{"compound": "ordered Ge0.5Si0.5C", "space_group": "Pmm2", "method": "GFN1-xTB (tight binding)", "remark": "doubtful: it relaxed to a cell whose proportions differ from the given one's by over 8%", "average volume per atom [Å3/atom]": 17.7}
{"compound": "ScSbO4", "space_group": "Cmmm", "system": "+1.8% shear strain between [001] and [010]", "method": "mBJ", "remark": "doubtful: the differences between the cells may be largely numerical noise or rounding", "conduction-band effective mass [m₀]": 0.42}
{"compound": "alpha-ZrNBr", "system": "fixed ZrNI cell", "method": "PBE+D3(BJ)", "⟨dNN⟩ [Å]": 2.360, "Br-site bond length averaged over the 2 nearest neighbours [Å]": 2.794}
{"compound": "HfPtSSe3", "space_group": "P3m1", "system": "+4.5% [11-20]/[0001] shear strain", "method": "PBE+D3(BJ)", "computed energy band gap [eV]": 0.00}
{"compound": "infinite-layer CaCoO2", "space_group": "P4/mmm", "system": "+0.8% uniaxial deformation along [100]", "method": "PBE", "net magnetization [Bohr magnetons per atom]": 0.51}
{"compound": "4H-SiC", "system": "at p = 5 GPa", "method": "PBEsol", "average volume per atom [Å3/atom]": 10.1, "measured": "SiC (51-layer polytype, R3m) at ambient pressure: volume = 10.34 Å³/atom (diffraction)"}
{"compound": "KSrHfBiO6", "space_group": "F-43m", "system": "(111) in-plane biaxial strain of +1.5%", "method": "PET-OMat-S+D3(BJ) (machine-learned potential)", "average volume per atom [Å3/atom]": 14.6}
{"compound": "zinc-blende BP", "space_group": "F-43m", "system": "-1.5% uniaxial deformation along [111]", "method": "PBE+D3(BJ)", "ε(0)": 9.3, "measured": "unstrained BP (F-43m): static permittivity = 11"}
{"compound": "AlB2N2P", "space_group": "Cm", "method": "PET-OMat-S+D3(BJ) (machine-learned potential)", "average volume per atom [Å3/atom]": 11.1}
{"compound": "W3MoS2Se6", "space_group": "P3m1", "system": "-2.4% uniaxial deformation along [11-20]", "method": "GFN1-xTB (tight binding)", "hole conductivity effective mass (directional harmonic mean) [m₀]": 0.871, "strain energy Es [meV/atom]": 6.055, "σ_uniaxial (tensile > 0) [GPa]": -4.531}
{"compound": "Sc2InAlN4", "space_group": "P2/m", "system": "(001) in-plane biaxial strain of -1.5%", "method": "MACE-MPA-0+D3(BJ) (machine-learned potential)", "average volume per atom [Å3/atom]": 10.5}
{"compound": "Hf2ZrGe3N8", "space_group": "P1", "system": "on the lattice of Hf2ZrSi3N8", "method": "r2SCAN+D3(BJ)-ATM", "conduction-band effective mass [m₀]": 1.19}
{"compound": "ZrVN2", "space_group": "P-3m1", "system": "-4.5% biaxial strain in the (0001) plane", "method": "SevenNet-l3i5 (machine-learned potential)", "average volume per atom [Å3/atom]": 10.2}
{"compound": "AlGa5N6", "space_group": "Cm", "method": "LDA", "conduction-band effective mass [m₀]": 0.19}
{"compound": "alpha-WB", "space_group": "I4_1/amd", "system": "-3% uniaxial deformation along [110]", "method": "PBEsol", "strain energy Es [meV/atom]": 18.30, "σ_uniaxial (tensile > 0) [GPa]": -19.14}
{"compound": "GeBi3SbS7", "space_group": "P3m1", "method": "GLLB-SC", "computed Eg (direct) [eV]": 1.169}
{"compound": "Hf2WTiO8", "space_group": "Pm", "system": "(001) in-plane biaxial strain of -2.4%", "method": "PBEsol", "computed energy band gap [eV]": 0.00}
{"compound": "Li2TaAsO6", "space_group": "R-3", "method": "PBE", "E_f [eV atom⁻¹]": -2.06}
{"compound": "elpasolite Rb2KScF6", "space_group": "Fm-3m", "method": "AM05", "computed Eg (direct) [eV]": 6.687}
{"compound": "CdZnO2", "space_group": "P3m1", "system": "-1.5% biaxial strain in the (0001) plane", "method": "LDA", "min. optical phonon freq. at Γ (imag. as negative) [cm⁻¹]": 59.97}
{"compound": "SnSi2O6", "space_group": "C222", "method": "SCAN", "remark": "doubtful: it includes the strain energy of another functional's geometry", "E_f [eV atom⁻¹]": -2.49}
{"compound": "Sr5Sb3O12", "space_group": "P-1", "system": "+0.8% uniaxial deformation along [010]", "method": "PBE", "first-shell Sr bond distance (max.) [Å]": 3.099, "average transverse strain [%]": -0.240}
{"compound": "altaite (PbTe)", "method": "PBE0@PBE", "computed energy band gap [eV]": 1.51, "measured": "band gap = 0.19 eV (rock salt, 4 K, earlier experiment)"}
{"compound": "ordered Ge0.5Si1.5C3", "space_group": "R3m", "method": "rev-vdW-DF2", "unit cell dimension a [Å]": 2.816, "unit-cell edge length c [Å]": 44.40, "theoretical density [g/cm³]": 3.740, "⟨dNN⟩ [Å]": 1.744, "smallest first-neighbour distance of silicon [Å]": 1.819, "first-shell Si bond distance (max.) [Å]": 2.386}